Crystal; Symmetry; System; experimental value; Method; Result
anti-B-sesquioxide-type trimagnesium dinitride; -; (100) slab, 15.3 Å film; bulk Mg3N2 (Ia-3): band gap = 2.8 eV; HISS; theoretical minimum direct band gap 2.099 eV
Ta2NbO6; P42/mnm; (100) surface, 9.9 Å film; -; hybrid DFT (HSE06); theoretical minimum direct band gap 0.951 eV
Ba4SbBr5; C2/m; (110) surface, 14.2 Å film; -; HSE12; theoretical minimum direct band gap 2.306 eV
Ca2LaBiO6; R-3; (11-20) surface, 9.0 Å film; -; PBEsol+D3(BJ); theoretical minimum direct band gap 1.760 eV
tetragonal CsO4Br; #141; (001) slab, 18.5 Å film; -; r²SCAN+D3(BJ); theoretical minimum direct band gap 4.294 eV
orthorhombic La2OSe2; #36; (110) slab, 16.1 Å film; -; hybrid DFT (HSE06); theoretical minimum direct band gap 2.428 eV
orthorhombic BaH2TeO2F4; #31; -; optical gap = 5.9 eV; hybrid DFT (HSE06); theoretical minimum direct band gap 6.525 eV
In3NP2; Cmc21; (110) surface, 3.8 Å film; -; HISS; theoretical minimum direct band gap 3.214 eV
tetragonal SrHN; #107; (100) slab, 9.4 Å film; -; HSE12; theoretical minimum direct band gap 1.400 eV
monoclinic ordered Mg0.5Cd0.5S; #8; (010) slab, 4.1 Å film; -; hybrid DFT (HSE06); theoretical minimum direct band gap 3.838 eV
CsCuSe; Cmcm; (100) surface, 8.2 Å film; -; HISS+SOC; theoretical minimum direct band gap 1.548 eV
CuBiS2; Fdd2; (100) surface, 7.6 Å film; bulk CuBiS2 (Pnma): band gap = 1.65 eV; vdW-DF3-opt1; theoretical minimum direct band gap 0.895 eV
LaSbO4; C2/c; -; -; hybrid DFT (HSE06); theoretical minimum direct band gap 4.275 eV
NaCa3Bi2H; Immm; -; -; hybrid DFT (HSE06); theoretical minimum direct band gap 1.893 eV
orthorhombic Cd2HgS2Se; #36; -; -; HISS; theoretical minimum direct band gap 1.769 eV
SnPt3S8; P2/m; sheet, 1 layer; -; rVV10; theoretical minimum direct band gap 1.501 eV
orthorhombic SrY2Te4; #63; (010) slab, 14.2 Å film; -; hybrid DFT (HSE06); theoretical minimum direct band gap 0.495 eV
PtS2; Fd-3m; -; -; hybrid DFT (HSE06); theoretical minimum direct band gap 2.210 eV
orthorhombic MgHg4STe4; #44; (010) slab, 9.1 Å film; -; hybrid DFT (HSE06); theoretical minimum direct band gap 1.486 eV
K5AuCl4; C2/m; (010) surface, 8.9 Å film; -; HSE12s+SOC; theoretical minimum direct band gap 3.599 eV
tetragonal AgHg2BSe4; #82; -; -; hybrid DFT (HSE06); "theoretical minimum direct band gap 0.634 eV; harmonic mean of the directional hole effective masses 0.163 m_0"
rhombohedral ordered CdSe0.75Te0.25; #160; (11-20) slab, 6.6 Å film; -; DFT (r2SCAN); theoretical minimum direct band gap 1.836 eV
trigonal In4NP3; #156; (11-20) slab, 8.0 Å film; -; HISS; theoretical minimum direct band gap 1.904 eV
monoclinic lead metastannate; #12; (100) slab, 6.3 Å film; bulk PbSnO3 (Fd-3m): band gap = 2.8 eV (powder, UV-vis diffuse reflectance); hybrid DFT (HSE06); theoretical minimum direct band gap 4.090 eV